DFT results

Within DFT-r2SCAN, monoclinic In3GaP3As in Pm (remark: without LO-TO splitting) is found to have a highest-frequency Γ mode without LO–TO splitting of 347 cm^-1.
Within DFT-HSE06, rhombohedral CsRbH2 in R3m (remark: without LO-TO splitting) is found to have a highest-frequency Γ mode without LO–TO splitting of 728 cm^-1.
tetragonal MgSnBi2 in I-42d was studied in PET-OMat-S (machine-learned potential) (remark: without LO-TO splitting), where its highest-frequency Γ mode without LO–TO splitting equals 221 cm^-1.
cubic Nb4Rh4Bi3Sb in P-43m was studied in DFT-r2SCAN (remark: without LO-TO splitting), where its highest-frequency Γ mode without LO–TO splitting equals 221 cm^-1.
Within DFT-r2SCAN, monoclinic NaAl2S3I in Cm (remark: without LO-TO splitting) is found to have a highest-frequency Γ mode without LO–TO splitting of 484 cm^-1.
Within EAM (force field), hexagonal TaCu in P-6m2 (remark: without LO-TO splitting) is found to have a highest-frequency Γ mode without LO–TO splitting of 238 cm^-1.
CsCl-type CoHf was studied in DFT-HSE06 (remark: not the ground state; without LO-TO splitting), where its highest-frequency Γ mode without LO–TO splitting equals 184 cm^-1.
Measurements on unstrained Li2O (antifluorite, Fm-3m) find a highest zone-centre phonon of 520 cm⁻¹ (powder, Raman spectroscopy). cubic lithia (Li2O) in Fm-3m (+3% uniaxial strain along [001]) was studied in DFT-r2SCAN (remark: without LO-TO splitting), where its highest-frequency Γ mode without LO–TO splitting equals 547 cm^-1.
In5Al3As8 in R3m was studied in DFT-r2SCAN (remark: without LO-TO splitting), where its highest-frequency Γ mode without LO–TO splitting equals 374 cm^-1.
As measured, InVO4 (Cmcm) has a highest zone-centre phonon of 918 cm⁻¹ (Raman). Within DFT-r2SCAN, monoclinic indium vanadate in C2/m (remark: without LO-TO splitting) is found to have a highest-frequency Γ mode without LO–TO splitting of 975 cm^-1.
Within MACE-MPA-0 (machine-learned potential), rhombohedral Ca2PtGaO6 in R-3 (at 8 GPa) (remark: without LO-TO splitting) is found to have a highest-frequency Γ mode without LO–TO splitting of 704 cm^-1.
Within DFT (LDA), orthorhombic tin(IV) selenide (SnSe2) in Pbcn (remark: without LO-TO splitting) is found to have a highest-frequency Γ mode without LO–TO splitting of 209 cm^-1.